crystal	symmetry	system	method	remark	result	expt.
trigonal Ir3PtNi2	P3m1	-	MS-PBEl	doubtful: it includes the strain energy of another functional's geometry	heat of formation 0.1 eV/atom	-
monoclinic UZr2O6	C2/m	-	PBEsol	-	max. atomic spin moment m_s 1.955 μB	-
cubic Li9NSe3	Pm-3m	-	PBEsol	-	RI at 193 nm 2.108; 193 nm extinction coefficient 1.676; orientationally averaged refractive index in the long-wavelength limit 2.245; birefringence n_∥ − n_⊥ relative to the optic axis 0.000	-
Ta5Mn4Ni	P4/mmm	-	PBEsol	-	volume per atom 14 Å3/atom	-
triclinic C10H22MgN4O16P4	P-1	at 8 gigapascals	HSE06+D3(BJ)	-	computed minimum direct band gap 5.473 eV; directional harmonic mean hole mass ⟨1/m_h*⟩⁻¹ 3.245 mₑ	-
tetragonal ScPt5As	P4/mmm	-	HSE06	-	bulk modulus B 213 GPa	-
trigonal TiMoN2	P-3m1	-	MACE-MPA-0 (machine-learned potential)	-	bulk modulus B 360 GPa	-
trigonal NbVS2Se2	P-3m1	spin-restricted	r²SCAN+rVV10	-	computed energy band gap 0.0 eV	-
orthorhombic Ir3Rh3Al2	Pmmm	-	HSE06	-	heat of formation -0.5 eV/atom	-
tetragonal Ba4PBiO	I4mm	-	ωB97X	-	computed energy band gap 5.3 eV	-
monoclinic Pt2CuAgGa4	Pm	-	PBEsol	-	volume per atom 16 Å3/atom	-
tetragonal Mn2NiGe	P4/mmm	-	PBEsol	-	heat of formation -0.2 eV/atom	-
monoclinic Cd2Hg2Zn4SeS7	Pm	shear strain of +1.5% between the [010] and [001] directions	PBEsol	-	computed minimum direct band gap 0.638 eV	-
orthorhombic WMo3S2Te6	Imm2	under biaxial strain of +1% in the (010) plane	r²SCAN+rVV10	-	largest Mo–ligand distance in the first coordination shell 2.745 Å; out-of-plane strain normal to (010) -0.525 %	-
orthorhombic Pd3Sb2	Ibam	-	PBEsol	-	lowest Γ-point phonon frequency excluding acoustic modes (imaginary reported as negative) 63.35 1/cm	-
EuCuAs	P4/nmm	-	r2SCAN	-	D(E) averaged from about 0.2 eV below to about 0.2 eV above E_F 0.969 states/eV per atom; spin polarization P close to the Fermi level 95.32 %; max. atomic spin moment m_s 6.510 μB	EuCuAs (P63/mmc): ordered moment = 6.95 μB (for Eu, at 1.5 K, by neutron diffraction, on a powder)
CaCu2AsSb	P3m1	-	r2SCAN	-	lowest Γ-point phonon frequency excluding acoustic modes (imaginary reported as negative) 64.81 1/cm	-
triclinic C12H12Cl4AgN2	P-1	-	N12	doubtful: a missing or small moment may come from starting with too little spin, or none	D(E) averaged from about 0.4 eV below to about 0.4 eV above E_F 0.083 states/eV per atom	-
LaTaO4	Pbca	-2.4% biaxial strain in the (001) plane	DD-r²SCANH	-	computed energy band gap 5.0 eV	-
triclinic C12H4I4O2S4	P-1	-	optPBE-vdW	without LO-TO splitting	maximum zone-center phonon frequency (no LO-TO splitting) 3135 1/cm	-
TaIr3	I4/mmm	-	HSEsol	-	D(E) averaged from about 0.2 eV below to about 0.2 eV above E_F 0.396 states/eV per atom	-
orthorhombic TaNbPd4	Cmmm	-	HSEsol	-	computed energy band gap 0.0 eV	-
perovskite SrSnO3	Pnma	-	LDA	-	effective mass of electrons 0.39 mₑ	-
Nb4HgC2As	P-6m2	-	PET-OMAD-S (machine-learned potential)	-	bulk modulus B 177 GPa	-